First-principles data

formula & space group & system & theory & remark & result & expt. \\
\hline
RaNaSF & P4/nmm & - & PET-MAD-S 1.6 (machine-learned potential) & - & ΔH$_f$ -2.56 eV per atom & - \\
ScGa$_2$AlN$_4$ & Pmm2 & ε_[100] = +3%, uniaxial & HSE & - & computed bandgap 3.62 eV & - \\
HfMoPt$_4$ & Pmmm & - & vdW-DF-cx & - & mean density of states in a window of roughly ±0.2 eV centred on E$_F$ 0.570 states/eV per atom & - \\
zincblende AlAs & - & external pressure of 3 GPa & GGA-PBEsol & - & polycrystalline shear modulus in the Voigt-Reuss-Hill approximation 39.40 GPa; Young's modulus E in the Hill approximation 102.3 GPa; elastic constant C$_{11}$ 119.2 GPa; elastic constant C$_{12}$ 67.56 GPa; elastic constant C$_{44}$ 52.31 GPa & AlAs (F-43m) at ambient pressure: shear modulus 42.4 GPa, Young's modulus 116 GPa; AlAs (zinc blende, F-43m) at ambient pressure: C11 119.3 GPa (300 K), C12 57.2 GPa (300 K), C44 59.5 GPa (300 K) \\
Sc$_6$CoNi$_3$Zn$_2$ & I4mm & (001) biaxial strain, ε$_∥$ = +1.6%, ε$_⊥$ = 0 & optB88-vdW & - & mean density of states in a window of roughly ±0.4 eV centred on E$_F$ 0.742 states/eV per atom & - \\
ScGaN$_2$ & R$\bar{3}$m & - & evGW0@r²SCAN & - & computed minimum direct energy gap 4.281 eV & - \\
Ba5Sb4 & Cmce & - & r²SCAN+rVV10 & - & ΔH$_f$ -1.32 eV per atom & - \\
CsRb$_3$K$_2$As$_2$ & P3m1 & ε_[0001] = -2%, uniaxial & r²SCAN & - & average lateral strain 0.362 % & - \\
Ga$_2$Al$_4$N$_3$As$_3$ & Pmm2 & - & HSE & doubtful & computed bandgap 0.33 eV & - \\
In$_3$GaSe$_4$ & R3m & (0001) biaxial strain, ε$_∥$ = +3%, ε$_⊥$ = 0 & rVV10 & - & lowest optical phonon frequency at Γ (imaginary shown as negative) 16.03 cm⁻¹ & - \\
Sr$_2$OTe & P4/nmm & - & CAM-B3LYP & - & computed minimum direct energy gap 5.639 eV & - \\
CoBiSe & Pmn2$_1$ & - & GGA-PBEsol & - & atomic volume 19.2 Å³/atom & - \\
Rh5Cu & P4/mmm & at 12 GPa & PET-OMat-S (machine-learned potential) & - & atomic volume 13.1 Å³/atom & - \\
Li2ZnAsS4 & I-42m & - & HSE & - & mean density of states in a window of roughly ±0.2 eV centred on E$_F$ 0.346 states/eV per atom & - \\
LiCd$_2$GaTe$_4$ & I$\bar{4}$2m & - & r²SCAN+D3(BJ) & - & atomic volume 31.9 Å³/atom & - \\
Ag$_2$CdSe$_4$ & I4$_1$/a & - & GGA-PBEsol & doubtful: the cell's symmetry or starting geometry may have kept it from a lower structure & lowest optical phonon frequency at Γ (imaginary shown as negative) 35.38 cm⁻¹ & - \\
Cd$_2$Hg$_4$STe$_5$ & P3m1 & - & GGA-PBEsol & - & bulk modulus B 43 GPa & - \\
CrB-type YGe & Cmcm & ε_[100] = -1.2%, uniaxial & PET-OMat-S (machine-learned potential) & - & ΔE vs. the undeformed cell 1.054 meV atom⁻¹; stress along the uniaxial loading direction (positive for tension) -1.236 GPa & - \\
KLiMgTe$_2$ & I$\bar{4}$m2 & - & GGA-PBEsol & - & low-frequency dielectric constant 11.6 & - \\
BaSr$_2$H$_3$O$_3$Br$_3$ & R3 & - & GGA-PBEsol & - & ΔH$_f$ -2.10 eV per atom & - \\
K2ScCl5 & P4/mmm & - & r²SCAN+D3(BJ)-ATM+SOC & doubtful & orientationally averaged effective hole mass (harmonic average) 1.426 m₀ & - \\
GaBP$_2$ & P3m1 & -1.5% biaxial strain parallel to (0001) & r²SCAN & - & lowest optical phonon frequency at Γ (imaginary shown as negative) 73.72 cm⁻¹ & - \\
Sc$_3$HfCu$_2$ & P4/mmm & - & r²SCAN & - & atomic volume 19.0 Å³/atom & - \\
CsTlCuAgBr$_3$Cl & P1 & - & PET-MAD-S 1.6 (machine-learned potential) & - & bulk modulus B 10 GPa & - \\
Hg$_4$SSe$_2$Te & R3m & - & r²SCAN+SOC & - & ΔH$_f$ -0.24 eV per atom & - \\
Al2Si & P4/nmm & on the lattice of Mg2Si & r²SCAN & - & mean density of states in a window of roughly ±0.2 eV centred on E$_F$ 0.485 states/eV per atom & - \\
BaCd$_3$Te$_4$ & P4/mmm & - & vdW-DF-cx & - & mean density of states in a window of roughly ±0.2 eV centred on E$_F$ 0.478 states/eV per atom & - \\
ZnN6 & P21/c & +0.5% biaxial strain in the (100) plane & r²SCAN+D3(BJ) & - & lowest optical phonon frequency at Γ (imaginary shown as negative) 32.27 cm⁻¹ & - \\
Cs3KRb2Au3Br3 & Cm & on the lattice of Cs3KRb2Au3Cl3 & HSE & - & computed bandgap 3.42 eV & - \\
CuPbBi & F$\bar{4}$3m & - & DFT-LDA & - & lowest optical phonon frequency at Γ (imaginary shown as negative) 71.15 cm⁻¹ & - \\
NaTaN2 & I-42d & - & GGA-PBEsol & doubtful & lowest optical phonon frequency at Γ (imaginary shown as negative) 144.4 cm⁻¹ & - \\
Zn2GeO4 & Cmmm & on the lattice of Zn2SnO4 & MACE-MPA-0 (machine-learned potential) & without LO-TO splitting & highest Γ-point phonon frequency 594 cm⁻¹ & unstrained Zn2GeO4 (R-3): highest zone-centre phonon 802 cm⁻¹ (micro-Raman) \\